With GFN1-xTB (tight binding), we obtain for Ga6AlAs7 (R3m, No. 160) a V/N of 24 Å^3/atom.

Calculations on NiCu4 (R-3m, No. 166) (uniaxial [0001] strain of -2.4%) with GGA-PBEsol yield a V/N of 11 Å^3/atom.

With GGA-PBE, we obtain for Ti2N2O (Cmc21, No. 36) a V/N of 17 Å^3/atom.

Calculations on ScNi2 (Fd-3m) with GGA-PBEsol yield a V/N of 13 Å^3/atom. Measurements on it find a volume of 13.84 Å³/atom (diffraction).

With r2SCAN+rVV10, we obtain for Al2B4N3Sb3 (Amm2, No. 38) a V/N of 17 Å^3/atom.

Calculations on CoAl3 (P4/mmm, No. 123) with r2SCAN+rVV10 yield a V/N of 14 Å^3/atom.

Calculations on ZrGeO4 (Pmn21, No. 31) with r²SCAN yield a V/N of 11 Å^3/atom. In experiments on ZrGeO4 (I41/a), the volume is 10.41 Å³/atom (diffraction).

Calculations on wurtzite CdSe (P63mc, No. 186) (+0.8% isotropic strain within the (0001) plane) with GGA-PBEsol yield a V/N of 28 Å^3/atom. Experiment gives unstrained CdSe (P63mc) a volume of 28.05 Å³/atom (diffraction).

Calculations on Mo4SSeTe6 (Pm, No. 6) with rev-vdW-DF2 yield a V/N of 24 Å^3/atom.

Calculations on TiHf2NbSi4 (Pmmm, No. 47) with GGA-PBEsol yield a V/N of 16 Å^3/atom.

With CHGNet 0.3.0 (machine-learned potential), we obtain for SrBaTi2O6 (P4/mmm, No. 123) a V/N of 13 Å^3/atom.

With GGA-PBE, we obtain for AgSbSeTe (P3m1, No. 156) (-1% isotropic strain within the (0001) plane) a V/N of 27 Å^3/atom.

With PET-OMat-S (machine-learned potential), we obtain for zinc-blende FeN (F-43m) (+1% biaxial strain in the (001) plane) a V/N of 9 Å^3/atom. Experiment gives unstrained FeN (F-43m) a volume of 9.99 Å³/atom (diffraction).

With RPBE, we obtain for GeZr2O6 (C2) a V/N of 21 Å^3/atom.

With PET-OMat-S (machine-learned potential), we obtain for NiAs-type IrSn (P63/mmc) a V/N of 20 Å^3/atom. When IrSn (P63/mmc) is measured, the volume is 19.05 Å³/atom (diffraction).

Calculations on RuAl2Co (Fm-3m) with GGA-PBEsol yield a V/N of 12 Å^3/atom.